First-principles data

Q: What does r2SCAN give for Heusler MnCo2Sn (+1.5% biaxial strain in the (111) plane, other dimensions held)?
A: The net spin moment is 1.33 μB per atom.
In experiments on unstrained MnCo2Sn (Fm-3m), the saturation moment per atom is 1.27 μB (saturation magnetisation).

Q: What does PBEsol give for Co8NiIr (space group P3m1, trigonal)?
A: The net spin moment is 1.36 μB per atom.

Task: estimate the LDA result for FePtF6 (space group P-31c, trigonal) (spins ferromagnetic).
Answer: net spin moment 0.50 μB per atom

Q: What does HSE06 give for Ca2MnI6 (space group P-31m, trigonal) (at 1 GPa)?
A: The net spin moment is 0.56 μB per atom.

Q: What does HSE06 give for CeAs5 (space group P21/m, monoclinic) (at 4.5 GPa)?
A: The net spin moment is 0.17 μB per atom.

Q: What does rMS-RPBEl give for PtCo2Pd (space group P3m1, trigonal) (on the lattice of FeCo2Pd)?
A: The net spin moment is 1.05 μB per atom.

Task: estimate the AM05 result for Rh5Fe (space group P4/mmm, tetragonal).
Answer: net spin moment 0.00 μB per atom

Q: What does PBE0 give for ordered MgMnS1.5Te0.5 (space group Cm, monoclinic) (spins parallel)?
A: The net spin moment is 1.25 μB per atom.

Q: What does LDA give for TaMoCo4Al2 (space group P4/mmm, tetragonal)?
A: The net spin moment is 0.44 μB per atom.

Task: estimate the r2SCAN result for CsIrF6 (space group R-3m, rhombohedral).
Answer: net spin moment 0.25 μB per atom

Q: What does PBEsol+SOC give for BeFe2Si (space group Fm-3m, cubic)?
A: The net spin moment is 0.27 μB per atom.

Q: What does LDA give for Mn2CoGe (space group P4/mmm)?
A: The net spin moment is 1.33 μB per atom.
In the lab, Mn2CoGe (F-43m) shows a saturation moment per atom of 0.7475 μB (polycrystal, 5 K, SQUID).

Task: estimate the LDA+U result for Sc2V2O7 (space group C2/m, monoclinic) (spins ferromagnetic).
Answer: net spin moment 0.18 μB per atom

Task: estimate the HSE06 result for Fe2Co5Ni (space group I4/mmm, tetragonal) (-2% uniaxial strain along [001]) (remark: doubtful: the cells may be in different spin or electronic states, so their differences needn't come from the stated change).
Answer: net spin moment 2.02 μB per atom

Task: estimate the WC result for H4CrO2Cl2 (space group C2/m, monoclinic) (spins 120° spiral).
Answer: net spin moment 0.00 μB per atom

Q: What does LDA+SOC give for NbMn2Ga (space group Fm-3m, cubic) (spins alternating (110) planes)?
A: The net spin moment is 0.00 μB per atom.

Q: What does r2SCAN give for Co3Pt4Cu5 (space group P3m1, trigonal)?
A: The net spin moment is 0.51 μB per atom.

Q: What does r2SCAN give for CoNi6Sb (space group P4/mmm, tetragonal) (+1% biaxial strain in the (110) plane)?
A: The net spin moment is 0.59 μB per atom.

Task: estimate the AM05 result for CsRbIrCl4Br2 (space group I-4m2, tetragonal) (+1.2% biaxial strain in the (001) plane).
Answer: net spin moment 0.11 μB per atom

Q: What does PBEsol give for Fe3Mn2Pt4Au3 (space group P2/m, monoclinic) (on the lattice of Fe3Mn2Pt4Ni3)?
A: The net spin moment is 0.83 μB per atom.

Q: What does r2SCAN give for YCo2As2 (space group I4/mmm, tetragonal)?
A: The net spin moment is 0.35 μB per atom.

Task: estimate the PBEsol+SOC result for NpB6 (space group P4/mmm).
Answer: net spin moment 0.00 μB per atom

Task: estimate the PBEsol result for Fe4RhPd3 (space group P4/mmm).
Answer: net spin moment 1.61 μB per atom

Q: What does HISS give for HgCr2O4 (space group I41/amd) (-2% biaxial strain in the (100) plane)?
A: The net spin moment is 0.00 μB per atom.

Task: estimate the PBEsol result for VSn2PtSe8 (space group P3m1, trigonal).
Answer: net spin moment 0.11 μB per atom

Task: estimate the r2SCAN result for Sr2NdRuO6 (space group Fm-3m, cubic) (remark: doubtful).
Answer: net spin moment 0.00 μB per atom

Q: What does rSCAN give for CsCl-type RhFe?
A: The net spin moment is 2.19 μB per atom.
When it is measured, the saturation moment per atom is 1.85 μB (CsCl-type, polycrystal, 52.0 at.% Rh; high-temperature ferromagnetic phase, extrapolated to 0 K, magnetization).

Q: What does HSE06 give for Ti4CoCu8Al3 (space group P4/mmm) (at 8 GPa) (remark: doubtful: the cell isn't fully relaxed)?
A: The net spin moment is 0.38 μB per atom.

Task: estimate the r2SCAN result for Zr4Ir2Co (space group R-3m, rhombohedral) (at 4 GPa).
Answer: net spin moment 0.18 μB per atom

Task: estimate the mBEEF result for FeNi3 (space group I4/mmm, tetragonal).
Answer: net spin moment 1.27 μB per atom
When FeNi3 (Cu3Au type, Pm-3m) is measured, the saturation moment per atom is 1.2 μB (ordered, approximate).

Q: What does r2SCAN give for Co2Ir3NiAl6 (space group Pm, monoclinic)?
A: The net spin moment is 0.14 μB per atom.

Q: What does OFR2 give for FeGaO4 (space group I41md, tetragonal) (+1.6% biaxial strain in the (001) plane)?
A: The net spin moment is 0.00 μB per atom.